Calculated properties

We ran DFT-PBEsol on Cs3HF2 (space group Immm) and found that its unit cell dimension a is 4.260 angstrom, its lattice parameter b is 6.037 angstrom and its cell parameter along the c axis is 12.83 angstrom.

We ran PW91 on ordered Hf0.5Ti0.5O2(100) surface (space group I-4m2) (film thickness 5.8 Å) (remark: doubtful: the cells may differ in a second way, such as a distortion that only some of them made, so their differences needn't come from the stated change) and found that its ionization energy is 6.65 eV.

We ran DFT-r2SCAN on a neutral La vacancy in a sheet of LaTe3 (32-atom cell, Te-rich) (remark: doubtful: it includes the strain energy of another functional's geometry) and found that its ΔEf is 1.66 eV.

When a neutral Si vacancy defect (5-fold site) in LaIrSi3 (space group I4mm) (25-atom supercell) is calculated with DFT-r2SCAN, the mean outward displacement of first-shell atoms from the defect site is 0.201 angstrom and the largest displacement magnitude among host-lattice atoms is 0.251 angstrom.

We ran DFT-PBE on PbSiGe2(11-20) surface (space group R3m) (film thickness 4.2 Å) and found that its ionization energy is 4.61 eV.

We ran PET-OMAD-S (machine-learned potential) on neutral antisite Al on the In sublattice in Y2AlInN4 (space group R3m) (32-site supercell, all Δμ = 0 relative to the elemental phases) and found that its ΔEf is -2.15 eV.

When CoPtSi4 (space group R-3m) is calculated with DFT-PBE (remark: without LO-TO splitting), the highest Γ-point phonon frequency is 364 cm^-1.

We ran DFT-PBE on a neutral N vacancy (site 4 of 4) in Ge3N4 (space group P31c) (28-atom cell, N-rich) and found that its ΔEf is 2.49 eV.

In experiments on NbSi2 (P6222), the volume is 14.60 Å³/atom (diffraction). When C11b NbSi2 is calculated with DFT-PBEsol, the volume per atom is 14.5 Å^3/atom.

We ran DFT-PBE on ScLuO3(001) surface (space group C2/m) (film thickness 11.7 Å) and found that its average nearest-neighbor distance is 2.099 angstrom, its slab thickness between the outermost nuclei is 10.38 angstrom and its minimum nearest-neighbour distance is 1.998 angstrom.

We ran DFT-PBE on CuSn4(110) surface (space group Ccce) (film thickness 11.1 Å) and found that its calculated electronic band gap is 0.00 eV.

When Si-II(001) surface (film thickness 5.3 Å) is calculated with DFT-r2SCAN, the DOS within ~0.4 eV of EF is 0.354 states/eV per atom.

When an As-for-Se substitution (site 4 of 5) in Hf3SSe5 (space group P3m1) (20% As-doped) is calculated with DFT-r2SCAN (remark: doubtful), the cell spin magnetic moment is 0.109 Bohr magnetons and the max. atomic spin moment ms is 0.039 Bohr magnetons.

We ran rVV10 on ordered GeS0.5Se0.5 (space group Pmc21) and found that its volume per atom is 23.6 Å^3/atom.

When a sheet of Zr3Cl4F2 is calculated with GLLB-SC, the calculated electronic band gap is 1.94 eV.

We ran DFT-PBEsol on GaBSb2 (space group R3m) and found that its volume per atom is 22.9 Å^3/atom.

We ran DFT-HSE06 on a (0001) slab of MgTiO3 (thickness ≈ 9 Å, Ge substituted for the outermost Ti) and found that its calculated electronic band gap is 5.08 eV.

When the (110) surface of tetragonal SrC2 (space group I4/mmm) (11.6 Å film) is calculated with PET-MAD-S 1.6 (machine-learned potential), the surface energy σ is 0.40 J/m^2.

When Zn substituting for Mg in Li7Mg (space group P-6m2) (1 in 6) is calculated with DFT-PBEsol, the ΔE_sub is -0.08 eV.

We ran HSE06@PBE on an ultrathin sheet of MgSn5O6 (space group Pmm2) (1-layer) and found that its calculated Eg (direct) is 3.546 eV.

We ran DFT-PBEsol on WGeSi (space group Cmcm) (remark: doubtful: it includes the strain energy of another functional's geometry) and found that its E_f is -0.21 eV per atom.

When Ca2CdC3N6 (space group C2/m) is calculated with rev-vdW-DF2, the volume per atom is 14.2 Å^3/atom.

We ran PET-MAD-S 1.6 (machine-learned potential) on TaNbWC3 (space group I4mm) and found that its bulk modulus B0 is 277 GPa.

We ran WC on Na2CdPb (space group F-43m) and found that its E_f is -0.17 eV per atom.

When the (010) surface of WPSb (space group Cmc21) (12.1 Å film) is calculated with DFT (LDA) (remark: doubtful), the DOS within ~0.2 eV of EF is 0.354 states/eV per atom.

When a neutral Al vacancy (next to 1 Al and 3 Se) in a sheet of Al2SeS (36-atom cell, from the pure elements) is calculated with DFT (LDA) (remark: doubtful: it includes the strain energy of another functional's geometry), the ΔEf is 2.59 eV.

We ran DFT-PBE on LaMn2Si2(101) surface (space group I4/mmm) (film thickness 11.3 Å) and found that its magnetic moment is 0.90 μB/atom.

When neutral antisite Zr on the Hf sublattice in HfZr2N3 (space group P-3m1) (24-atom supercell) is calculated with DFT-PBEsol, the DOS within ~0.4 eV of EF is 0.303 states/eV per atom.

When an ultrathin sheet of InS (space group P63/mmc) (4-layer stack) is calculated with MACE-MPA-0+D3(BJ) (machine-learned potential), the cleavage energy Ecl is 0.33 J/m^2.

We ran MACE-MPA-0 (machine-learned potential) on hexagonal MoP(11-20) surface (film thickness 11.4 Å) and found that its surface energy σ is 2.24 J/m^2.

We ran DFT-PBEsol on SnSi2CGe2 (space group P3m1) ((0001) biaxial strain ε∥ = -2%, ordered-cell indexing) and found that its unit cell dimension a is 3.716 angstrom and its cell parameter along the c axis is 9.405 angstrom.

We ran DFT-HSE06 on K2BrI (space group P4/mmm) and found that its calculated Eg (direct) is 4.394 eV.